Simulation summary

r2SCAN gives Sr3Bi2O8 (R-3m, no. 166) an average volume per atom of 16.9 Å3/atom.

PBEsol gives LuNbAl4 (F-43m) an average volume per atom of 17.1 Å3/atom.

SOGGA11 predicts that SrAu2In (R-3m, no. 166) has an average volume per atom of 27.6 Å3/atom.

LDA gives LiAlGe (F-43m, no. 216) an average volume per atom of 17.0 Å3/atom. In the lab, LiAlGe (F-43m) shows a volume of 17.81 Å³/atom (293 K, diffraction).

LDA predicts that rutile SnO2 (P42/mnm) has an average volume per atom of 11.9 Å3/atom. In the lab, it shows a volume of 11.92 Å³/atom (diffraction).

r2SCAN+D4 gives Zn2In3GaO8 (R-3m, no. 166) an average volume per atom of 12.0 Å3/atom.

PET-MAD-S 1.6 (machine-learned potential) gives RbK3Tl2I6 (C2, no. 5) an average volume per atom of 45.3 Å3/atom.

HSE06 gives SnHg2Cd2S5 (Imm2) an average volume per atom of 27.2 Å3/atom.

MN15 predicts that BeO (P42/mnm, no. 136) has an average volume per atom of 7.2 Å3/atom. In experiments on BeO (P42/mnm), the volume is 6.97 Å³/atom (diffraction).

HSE06 gives Zn2CdHgS3Se (Pm, no. 6) (biaxially strained by -1.2% in the (001) plane) an average volume per atom of 23.2 Å3/atom.

HSE06 gives LaMoN3 (P21/m) an average volume per atom of 16.7 Å3/atom.

rigid-ion Morse (force field) predicts that Mg2NiO3 (Immm, no. 71) (-1% [100] uniaxial strain) has an average volume per atom of 9.4 Å3/atom.

HSE06+D3(BJ) predicts that Hf3S2SeTe3 (R3, no. 146) has an average volume per atom of 25.2 Å3/atom.

OFR2 predicts that Zr2Ti2GeSi (P4mm) (+2% biaxial strain in the (001) plane) has an average volume per atom of 18.1 Å3/atom.

r2SCAN predicts that InS (Pnnm) has an average volume per atom of 24.9 Å3/atom. In the lab, InS (Pnnm) shows a volume of 23.29 Å³/atom (diffraction).

r2SCAN+D3(BJ)-ATM gives K2MgGeS4 (I-42m, no. 121) an average volume per atom of 23.4 Å3/atom.

WC gives KBaBiI6 (P312, no. 149) an average volume per atom of 49.5 Å3/atom.

PBEsol gives CsScSe2 (R-3m, no. 166) an average volume per atom of 28.2 Å3/atom.

HSE06+D3(BJ) predicts that Zr2SSeTe2 (P3m1, no. 156) (+0.5% [11-20] uniaxial strain) has an average volume per atom of 25.4 Å3/atom.

rMS-RPBEl predicts that α-Hf (biaxially strained by +1% in the (10-10) plane) has an average volume per atom of 22.3 Å3/atom. In the lab, unstrained Hf (P63/mmc) shows a volume of 22.35 Å³/atom (diffraction).

SCAN+rVV10 predicts that Rb3KS2 (P-4m2, no. 115) has an average volume per atom of 37.0 Å3/atom.

r2SCAN gives Na2SrPbI6 (R3, no. 146) an average volume per atom of 42.1 Å3/atom.

LAK gives Ba3BeN2Se (P4/mmm, no. 123) an average volume per atom of 26.4 Å3/atom.

HSE06 gives Ag2CdGeTe4 (I-42m, no. 121) an average volume per atom of 32.4 Å3/atom.